DFT-PBE run on CrMnFe2 [P-3m1], no spin finished: ΔEf = 0.1 eV atom⁻¹
r²SCAN+rVV10 run on GdOBr [#166] finished: ΔEf = -3.2 eV atom⁻¹
r²SCAN+rVV10 run on CuMgI3 [#166] finished: ΔEf = -0.8 eV atom⁻¹
DFT-r2SCAN run on Sn3S13 [#8] finished: ΔEf = -0.2 eV atom⁻¹
DFT-r2SCAN run on BaLaTi2O6 [Fm-3m] finished: ΔEf = -3.5 eV atom⁻¹
r²SCAN+U run on KAgNi2F6 [Pmc21] finished: ΔEf = -2.3 eV atom⁻¹
DFT-PBE run on LaBi2O4I [#123], no spin finished: ΔEf = -1.9 eV atom⁻¹
DFT-PBE run on Na2NiMnF6 [P21/c] finished: ΔEf = -2.3 eV atom⁻¹
r²SCAN+rVV10 run on Cs4IO(IO3)3 [#1] finished: ΔEf = -1.1 eV atom⁻¹
DFT-r2SCAN run on LiAgC2 [#187] finished: ΔEf = 0.3 eV atom⁻¹
DFT-r2SCAN run on LaY2GaO6 [P21] finished: ΔEf = -3.3 eV atom⁻¹
DFT-PBE run on Ba2SiTe4 [#11] finished: ΔEf = -1.1 eV atom⁻¹
r²SCAN+rVV10 run on PbBi2CuO5 [#81] finished: ΔEf = -0.9 eV atom⁻¹
DFT-r2SCAN run on TaNi2Si2 [#139] finished: ΔEf = -0.5 eV atom⁻¹
DFT-r2SCAN run on Mn2Ni3Sb2 [#122] finished: ΔEf = -0.3 eV atom⁻¹
DFT-r2SCAN run on LiCd [#194] finished: ΔEf = -0.2 eV atom⁻¹
r²SCAN+U run on CsCo(SeO4)2 [#147] finished: ΔEf = -1.1 eV atom⁻¹
DFT-r2SCAN run on AgReO4 [#141] finished: ΔEf = -1.4 eV atom⁻¹ [experiment: AgReO4 (I41/a): formation enthalpy -736.4 kJ/mol]
r²SCAN+rVV10 run on Hf3N3SeCl [#166] finished: ΔEf = -2.0 eV atom⁻¹
r²SCAN+D4 run on C8H20NCl5 [#111] finished: ΔEf = -0.2 eV atom⁻¹
DFT-PBE run on Th2PaIr3Pd2 [#63] finished: ΔEf = -0.9 eV atom⁻¹
DFT-r2SCAN run on InGaCm2O6 [#14] finished: ΔEf = -2.7 eV atom⁻¹
DFT-r2SCAN run on UIrO6 [#148] finished: ΔEf = -1.9 eV atom⁻¹
r²SCAN+rVV10 run on Li3CrI6 [#12] finished: ΔEf = -1.0 eV atom⁻¹